Calculated properties

Q: What does r2SCAN meta-GGA give for Mo3Ti4 (R-3, No. 148)?
A: The magnetic moment is 0.00 μB/atom.

Task: estimate the r2SCAN meta-GGA result for Ir4WTi3 (I4/mmm, No. 139).
Answer: density 15.29 g/cm³, energy above competing phases 109 meV/atom, cohesive energy 7.02 eV/atom and states at Fermi level 0.86 per eV per atom

Q: What does r2SCAN meta-GGA give for Zn2Pt2TaZr (Pmmn, No. 59)?
A: The magnetic moment is 0.00 μB/atom.

Q: What does B3LYP give for Li2ZnAl2C5N10 (C222, No. 21)?
A: The formation energy is -0.52 eV/atom.

As measured, BeK4P2 (R-3m) has a volume of 32.36 Å³/atom (diffraction).
Task: estimate the r2SCAN meta-GGA result for BeK4P2 (R-3m, No. 166).
Answer: volume 32.1 Å³/atom

Q: What does r2SCAN meta-GGA give for ZnLi2S2 (P3m1, No. 156)?
A: The density is 2.88 g/cm³, the energy above competing phases is 42 meV/atom and the cohesive energy is 3.36 eV/atom.

Task: estimate the full matrix elements in PBEsol, on HSE06's bands result for Be3ZnSe4 (P-43m, No. 215).
Answer: hole mobility from full matrix elements 120 cm²/(V s)

Task: estimate the r²SCAN, quasi-harmonic to first order result for PdHg (P63/mmc).
Answer: mean linear thermal expansion at 300 K by r2SCAN 20.7 10⁻⁶/K, mean Grüneisen parameter at 300 K by r2SCAN 2.58, thermal pressure coefficient at 300 K by r2SCAN 5.78 MPa/K, thermal expansion along a at 300 K by r2SCAN 28.9 10⁻⁶/K, thermal expansion along b at 300 K by r2SCAN 28.9 10⁻⁶/K and thermal expansion along c at 300 K by r2SCAN 4.2 10⁻⁶/K

Task: estimate the r²SCAN+rVV10 result for Hg3Cd5As4Br4 (P2/m).
Answer: electron effective mass 0.19 m_e

Task: estimate the r2SCAN meta-GGA result for Tc6IrSi (P-6m2).
Answer: bulk modulus 320 GPa

Task: estimate the HSE06 hybrid DFT result for W2Ta2Ba3K2O15 (P-3m1, No. 164) (temperature: 300).
Answer: lattice thermal conductivity in its best direction at 300 K by the Boltzmann equation in HSE06 2.53 W/(m K), mean lattice thermal conductivity with one isotope of each element at 300 K by the Boltzmann equation in HSE06 1.93 W/(m K), share of the heat-carrying phonons' scattering that is by four-phonon collisions at 300 K by the Boltzmann equation in HSE06 11.5 %, free path beyond which half of the heat is carried at 300 K by the Boltzmann equation in HSE06 5.6 nm, lattice thermal conductivity along a at 300 K by the Boltzmann equation in HSE06 2.53 W/(m K) and lattice thermal conductivity along b at 300 K by the Boltzmann equation in HSE06 2.53 W/(m K)

Measurements on MgWO4 (P2/c) find an optical gap of 4.17 eV (at an unstated temperature, by ultraviolet–visible spectroscopy, on a sample made by solid-state reaction) and a density of 6841 kg/m³. Measurements on MgWO4 (wolframite, P2/c) find a band gap of 4.06 eV (direct, optical absorption).
Task: estimate the r²SCANh result for MgWO4 (magnesium wolframate) (C2/m, No. 12).
Answer: calculated least direct gap 5.75 eV, calculated band gap with spin-orbit coupling 5.69 eV, density 5.64 g/cm³ and energy above competing phases 46 meV/atom

Q: What does r2SCAN meta-GGA give for W6BaBr3Cl11 (R3, No. 146) (temperature: 900, phases: crystal)?
A: The volume of the crystal at 900 K, by ab initio dynamics is 33.94 Å³ per atom.

Q: What does r2SCAN meta-GGA give for Ta5Ba2O9 (P4/mmm, No. 123)?
A: The density is 10.35 g/cm³, the energy above competing phases is 15 meV/atom, the cohesive energy is 7.17 eV/atom and the states at Fermi level is 0.127 per eV per atom.

Q: What does r²SCAN with the gap of HSE06, with independent particles give for BaPbTi2O6 (I4mm)?
A: The highest principal refractive index at 532 nm is 2.41.

Task: estimate the r²SCAN+U result for Cu3YO3 (Im-3, No. 204).
Answer: formation energy -1.72 eV/atom

Task: estimate the HSE06 hybrid DFT result for calcite-type scandium orthoborate.
Answer: calculated least direct gap 6.30 eV

Task: estimate the linear response in PBEsol result for Rb2Fr2Se (R-3m, No. 166).
Answer: electron-phonon coupling λ 0.26

Task: estimate the HSE06 hybrid DFT result for Ag2MgTe2 (P42/nmc).
Answer: complexity factor of the holes in HSE06 0.8, hole mass in HSE06, in the lightest direction 0.31 mₑ, hole mass in HSE06, in the heaviest direction 0.80 mₑ, least vertical distance from the holes' band to the next, near its edge, in HSE06 0.19 eV, assured complexity factor of the holes in HSE06 0.8 and assured density-of-states mass of the holes in HSE06 0.35 mₑ

Task: estimate the r2SCAN meta-GGA result for CdHg2Cs2Se3S (C2/m, No. 12).
Answer: density 5.95 g/cm³, energy above competing phases 3 meV/atom and cohesive energy 2.39 eV/atom

Q: What does r2SCAN meta-GGA give for the (101) face of Sc3Se4 (C2/m, No. 12)?
A: The surface energy is 0.51 J/m2.

Q: What does r2SCAN meta-GGA give for BaGeSi (I41md)?
A: The shear modulus is 21 GPa and the Young's modulus is 56 GPa.

Task: estimate the r2SCAN meta-GGA result for Nb5Sc4C4N5 (I4mm, No. 107).
Answer: volume 11.2 Å³/atom

Q: What does r2SCAN meta-GGA give for the (01-12) face of Sn2CuNi2Sc2Li (R3m, No. 160) (spin polarisation off)?
A: The surface energy is 1.43 J/m2.

Task: estimate the r2SCAN meta-GGA result for Al2Au2Sr3O5 (I213, No. 199) (temperature: 300).
Answer: lattice thermal conductivity along c at 300 K by the Boltzmann equation in r2SCAN 0.79 W/(m K)

Task: estimate the GGA-PBEsol result for NbGe (Pnma, No. 62).
Answer: shear modulus 46 GPa and Young's modulus 127 GPa

Task: estimate the r2SCAN meta-GGA result for Bi3Sr4SbO12 (P-1, No. 2).
Answer: shear modulus 58 GPa and Young's modulus 151 GPa

Task: estimate the r2SCAN meta-GGA result for Li3Mn4CoNi4Si4 (P-43m).
Answer: formation energy -0.40 eV/atom

Q: What does r²SCAN+rVV10 give for chalcopyrite silver selenogallate?
A: The magnetic moment is 0.00 μB/atom.

Q: What does HSE06 hybrid DFT give for Al2Be12Mg3N12 (P-31m, No. 162)?
A: The calculated band gap is 5.56 eV.

Q: What does HSE06 hybrid DFT give for SnGa2Se3 (R3m, No. 160)?
A: The calculated least direct gap is 1.59 eV and the calculated band gap with spin-orbit coupling is 1.41 eV.

Q: What does r2SCAN meta-GGA give for Tc2Cr3C4 (P63/mmc, No. 194)?
A: The shear modulus is 240 GPa and the Young's modulus is 588 GPa.